Computed values

Formula  Space group  System  expt.  Method  Remark  Result
W3MoB8  P3m1  neutral Mo vacancy, 48-atom cell  -  optB88-vdW  -  density of states within about 0.4 eV of the Fermi level 0.271 states/eV per atom
fluorite-type platinum dialuminide  -  Si_Al, site fraction 1/16  -  DFT-PBEsol  -  substitution energy 0.29 eV
orthorhombic LiCuBr₂  Pmn2₁, orthorhombic  (1 0 0) surface, 4.0 Å thick  -  DFT-PBEsol  -  electron affinity 2.80 eV
trigonal ordered HfTe₀.₅Se₁.₅  P3̄m1, trigonal  Nb_Hf (next to 4 Se and 2 Te), 25% Nb substitution  -  PBE+D3(BJ)  -  density of states within about 0.4 eV of the Fermi level 0.333 states/eV per atom
rhombohedral B₂NP  R3m, rhombohedral  -  -  HSE06@PBE  -  computed smallest direct gap 2.311 eV
rhombohedral Al₃BAs₄  R3m, rhombohedral  (112̄0) surface, 7.7 Å thick  -  DFT-PBE  -  electron affinity 4.13 eV
monoclinic ordered Ga₀.₃₇₅Al₀.₆₂₅Sb₀.₂₅As₀.₇₅  Cm, monoclinic  -  -  DFT-PBE  -  hole mass (harmonic mean over directions) 0.125 m_e; energy of mixing from Ga3Al5Sb8 and Ga3Al5As8 in the Cm structure 16.96 meV/atom
FeTi2S2Se2  C2/m  (001) surface, 5.2 Å film  -  DFT-PBEsol  doubtful  surface energy 1.31 J/m2
cubic Pt₂Cd₃Ga  Pn3̄m, cubic  -  -  DFT-PBEsol  -  density 10.84 g/cm³; mean distance to the nearest neighbour 2.707 Å; lattice constant a 6.251 Å; mean distance from Cd to its 4 nearest neighbours 2.707 Å; mean distance from Ga to its 4 nearest neighbours 2.707 Å
trigonal ordered CuGa₀.₅Al₀.₅O₂  P3̄m1, trigonal  (101̄0) surface, 7.6 Å thick  -  DFT (LDA)  -  surface energy 1.09 J/m2
tetragonal PtNiGe  I4̄m2, tetragonal  (1 0 0) surface, 7.7 Å thick  -  DFT-PBE  -  surface energy 1.30 J/m2
monoclinic ordered Ga₀.₅Al₀.₅As₀.₅Sb₀.₅  Cm, monoclinic  -  -  DFT-r2SCAN  -  volume 25.8 Å³/atom
tetragonal W₄Re₃  I4mm, tetragonal  Ta_W (site 2 of 4), 25% Ta substitution  -  DFT (LDA)  -  lattice constant a 3.124 Å; lattice constant c 22.02 Å; mean distance from the doped site to its 8 nearest neighbours 2.744 Å; change in volume per atom 1.410 %
SrCaZn4P4  C2/m  (010) surface, 8.0 Å film  -  HSE06@PBE  -  electron affinity 2.46 eV
ZrNI  R-3m  -  -  optB88-vdW  -  electron effective mass 0.89 m_e
cubic In₂Mn₂O₇  Fd3̄m, cubic  -  a = 9.711 Å (cubic pyrochlore, 300 K, powder XRD)  DFT-PBEsol  -  lattice constant a 9.713 Å
rhombohedral NaCrSe₂  R3̄m, rhombohedral  (112̄0) surface, 7.4 Å thick  -  PBEsol0  -  electron affinity 3.79 eV
Ga3Al2BAsSb5  Cm  -  -  DFT-r2SCAN  doubtful: it includes the strain energy of another functional's geometry  energy of mixing from Ga3Al3AsSb5 and Ga3B3AsSb5 in the P1 structure 15.34 meV/atom
TiWGe2Si2  F222  -  -  SevenNet-0 (machine-learned potential)  -  lowest optical phonon at the zone centre (negative if imaginary) 80.99 cm⁻¹
tetragonal RuFe₂Ni  P4/mmm, tetragonal  (1 1 0) surface, 4.2 Å thick  -  DFT-PBE  -  magnetic moment 1.97 μB/atom
rhombohedral ordered Na₀.₅K₀.₅Cl  R3̄m, rhombohedral  (112̄0) surface, 8.5 Å thick  -  revPBE  -  electron affinity 1.52 eV
CdPb3Se4  Pm-3m  -  -  optB88-vdW  -  volume 29.4 Å³/atom
hexagonal LiI (lithium iodide)  P6₃mc, hexagonal  Br_I, site fraction 1/18  -  DFT-PBEsol  -  lattice constant a 4.495 Å; lattice constant c 7.259 Å; mean distance from the doped site to its 4 nearest neighbours 2.561 Å; change in volume per atom -1.351 %
monoclinic Hg₂SO₄ (mercurous sulfate)  P2/c, monoclinic  neutral V_Hg, supercell size: 28 atoms, reference: pure elements  -  SevenNet-0+D3(BJ) (machine-learned potential)  -  formation energy 1.71 eV
trigonal Ga₂NP  P3m1, trigonal  (112̄0) surface, 3.5 Å thick  -  PBE+D3(BJ)  -  ionization potential 5.38 eV
monoclinic FeCoNi  P2/m, monoclinic  (0 0 1) surface, 12.2 Å thick  -  DFT-PBE  -  mean distance to the nearest neighbour 2.438 Å; distance between the film's outermost nuclei 10.17 Å; shortest distance between two atoms 2.417 Å
orthorhombic MgHf₂O₅  Cmcm, orthorhombic  (0 0 1) surface, 10.5 Å thick  -  DFT-PBE  -  ionization potential 5.42 eV
B27 iron monoboride  -  (0 0 1) surface, 8.0 Å thick  FeB (Pnma): work function 3.6 eV  PW91  -  work function 4.76 eV
tetragonal ordered Ba₀.₇₅Sr₀.₂₅FCl  I4mm, tetragonal  -  -  DFT-PBE  -  formation energy -3.28 eV/atom
orthorhombic ordered SnS₀.₅Se₀.₅  Pmn2₁, orthorhombic  (1 0 0) surface, 8.2 Å thick  -  DFT (LDA)  -  electron affinity 4.40 eV
WMoTeS3  -  sheet  -  DFT-HSE06  doubtful  electron affinity 3.40 eV
orthorhombic Rb₂HfI₃Cl₃  Fmm2, orthorhombic  -  -  DFT-PBE  -  volume 39.8 Å³/atom